* KBi3O6 [R3]: DD-RSH-CAM with spin-orbit coupling calculated band gap 2.1 eV
* Mg3InSb3 [C2221, no. 20]: G0W0 with spin-orbit coupling calculated band gap 1.0 eV
* SrCuSeF [P4/nmm, no. 129]: DFT-HSE06 calculated band gap 2.4 eV; vs experimental value: SrCuSeF (P4/nmm): optical gap = 2.8 eV (at an unstated temperature, by optical transmission, on a film)
* Na5HfNb3O12 [P3]: DFT-HSE06 calculated band gap 3.7 eV
* Ca2BeN2 [I4/mmm, no. 139]: DFT-HSE06 calculated band gap 2.0 eV
* LuAgZnS3 [R3m]: DFT-HSE06 calculated band gap 2.4 eV
* YbMg2 [Fd-3m]: DFT-r2SCAN calculated band gap 0.0 eV
* Ge2(OH)3F [P31m, no. 157]: DD-r2SCANH with spin-orbit coupling calculated band gap 5.3 eV
* tungsten trioxide (WO3) [Ima2, no. 46]: r2SCAN+U calculated band gap 1.3 eV; vs experimental value: WO3 (P21/c): band gap = 2.75 eV (crystalline)
* KRhTe2 [R-3m, no. 166]: DFT-HSE06 calculated band gap 1.0 eV
* BeInAlTe4 [I-4]: DFT-HSE06 calculated band gap 1.7 eV
* RbBaCuZrO4 [P4/nmm, no. 129]: DFT-r2SCAN calculated band gap 2.9 eV
* BaNiP [P63/mmc, no. 194]: r2SCAN+rVV10 calculated band gap 0.0 eV
* Y2RuH6 [Fm-3m, no. 225]: DFT-PBEsol calculated band gap 0.0 eV
* GaPN2 [Pc, no. 7]: DFT-HSE06 calculated band gap 3.3 eV
* demicheleite-(I) (BiSI) [Pnma], start: PBE: GW (G0W0@PBE) calculated band gap 2.5 eV; vs experimental value: optical gap = 1.56 eV (light polarised E parallel to c)
* CaGeP2S6 [P21, no. 4]: DFT-HSE06 calculated band gap 3.0 eV
* HgAlS2 [C2/m, no. 12]: DD-RSH-CAM with spin-orbit coupling calculated band gap 3.4 eV
* AgLaOTe [P4/nmm, no. 129], start: r²SCAN: GW (G0W0@r2SCAN) calculated band gap 2.6 eV
* LiSb3O8 [P21/c, no. 14]: DFT-r2SCAN calculated band gap 2.0 eV
* ZnInGa3 [I4mm, no. 107]: DFT-r2SCAN calculated band gap 0.0 eV
* MgGa2GeO6 [R3, no. 146]: DFT-HSE06 calculated band gap 4.8 eV
* NaPdGeH [P4/nmm, no. 129]: DFT-r2SCAN calculated band gap 0.0 eV
* Zr3C2 [P-3m1, no. 164]: DFT-r2SCAN calculated band gap 0.0 eV
* potassium dicyanamide (KC2N3) [P2/c, no. 13]: DD-RSH-CAM calculated band gap 5.6 eV
* NaAs3O4Cl2 [P1, no. 1]: DFT-HSE06 calculated band gap 3.8 eV
* Hf2PI2 [R-3m, no. 166]: optB86b-vdW calculated band gap 0.0 eV
* K2NiSe2 [Immm, no. 71]: DD-r2SCANH with spin-orbit coupling calculated band gap 2.4 eV
* CsBrF [I4/mmm, no. 139]: DFT-HSE06 calculated band gap 3.7 eV
* KPH2 [P21/m, no. 11]: r2SCAN+rVV10 calculated band gap 2.4 eV
* BiSbSeS2 [R3m, no. 160]: r2SCAN+rVV10 calculated band gap 0.9 eV
* InBO2 [R-3m]: DFT-r2SCAN calculated band gap 0.9 eV